Formula  Symmetry  Case  expt.  Functional  Remark  Result
MgZn₃O₄  C2/m  (001) surface plane, 11.1 Å film  Mg0.25Zn0.75O (alloy, wurtzite, P63mc): band gap 3.8 eV (film, 300 K, optical absorption)  HSEsol  -  theoretical minimum direct band gap 3.208 eV
V2MoMn  P4/mmm  Fe substituting for Mn, 1 in 8  -  r²SCAN+rVV10  -  mean density of states in a window of roughly ±0.4 eV centred on EF 0.568 states/eV per atom
Po₂SO₃  Pn-3m  -  -  rSCAN  doubtful: it includes the strain energy of another functional's geometry  alloy formation enthalpy from the Fm-3m parent compounds PoO₂ and PoS₂ 393.6 meV atom⁻¹
chalcopyrite AgInSe₂  I-42d  Pt substituting for In, 1 in 8  -  MACE-MPA-0 (machine-learned potential)  -  substitution energy 1.87 eV
MnPt₂Ag  P2/m  Au substituting for Pt, 1 in 16  -  OFR2  doubtful: it includes the strain energy of another functional's geometry  substitution energy 0.31 eV
SrGeOSe₂  P2₁2₁2₁  (100) surface plane, 9.3 Å film  -  r²SCAN+rVV10  -  electron affinity χ 3.45 eV
Sr₃Al₂SnO₉  P-3m1  neutral Sr vacancy (site 2 of 2), 45-atom cell, from the pure elements  -  rev-vdW-DF2  doubtful: it includes the strain energy of another functional's geometry  E_form 9.27 eV
In₂Al₃P₂As₃  Imm2  (100) surface plane, 8.1 Å film  -  r²SCAN  -  surface formation energy 0.75 J/m2